First-principles data

AlGaO<sub>3</sub> [R3c, rhombohedral] was studied in MACE-MPA-0 (machine-learned potential), where its mean atomic volume equals 9.3 Å³/atom.

CdKCl<sub>3</sub> [Pm-3m, cubic] was studied in PET-OMAD-S (machine-learned potential), where its mean atomic volume equals 27.4 Å³/atom.

Within GGA-PBEsol, Pb<sub>2</sub>Cs<sub>2</sub>Cl<sub>3</sub>Br<sub>3</sub> [P4mm, tetragonal] (P = 1 GPa) is found to have a mean atomic volume of 36.7 Å³/atom.

Within GGA-PBEsol, Hf<sub>2</sub>SrPbO<sub>6</sub> [P4/mmm, tetragonal] is found to have a mean atomic volume of 14.0 Å³/atom.

Within DFT-LDA, ZrO<sub>2</sub> [Pca2<sub>1</sub>, orthorhombic] (uniaxial strain ε = +2.4% along [100]) is found to have a mean atomic volume of 11.1 Å³/atom. Experiment gives unstrained ZrO2 (Pca21) a volume of 11.28 Å³/atom (diffraction).

Ta2MoOs [Fm-3m] was studied in DFT-LDA, where its mean atomic volume equals 15.7 Å³/atom.

ZrCu [Cm, monoclinic] was studied in GGA-PBE, where its mean atomic volume equals 17.7 Å³/atom.

GaIn<sub>3</sub>Se<sub>3</sub>S [P3m1, trigonal] ((0001) plane strained biaxially by +2.4%) was studied in r2SCAN+rVV10, where its mean atomic volume equals 28.2 Å³/atom.

Within PET-MAD-S 1.6 (machine-learned potential), HfFeGe [P-62m] (-3% biaxial strain in the (10-10) plane) is found to have a mean atomic volume of 14.4 Å³/atom.

Within GGA-PBEsol, V<sub>2</sub>LiNaSe<sub>4</sub> [P2/m, monoclinic] is found to have a mean atomic volume of 19.2 Å³/atom.

γ′-Co<sub>3</sub>Ta was studied in EAM (force field), where its mean atomic volume equals 12.3 Å³/atom. Measurements on Co3Ta (Pm-3m) find a volume of 12.36 Å³/atom (diffraction).

Within SevenNet-l3i5 (machine-learned potential), Ti<sub>3</sub>HfO<sub>8</sub> [C222, orthorhombic] is found to have a mean atomic volume of 12.4 Å³/atom.

Within GGA-PBE, rock-salt TiN [Fm-3m] (-4.5% biaxial strain in the (001) plane) is found to have a mean atomic volume of 8.9 Å³/atom. As measured, unstrained TiN (Fm-3m) has a volume of 9.51 Å³/atom (diffraction).

Within r2SCAN+D3(BJ), NbWS2Se2 [P3m1] is found to have a mean atomic volume of 19.9 Å³/atom.

Within GGA-PBEsol, calcite-type NaNO<sub>3</sub> ((0001) plane strained biaxially by +1.5%) is found to have a mean atomic volume of 12.6 Å³/atom. When unstrained NaNO3 (R-3c) is measured, the volume is 12.48 Å³/atom (293 K, diffraction).

AgLaOSe [I4<sub>1</sub>md, tetragonal] (P = 6 GPa) was studied in GGA-PBEsol, where its mean atomic volume equals 18.3 Å³/atom.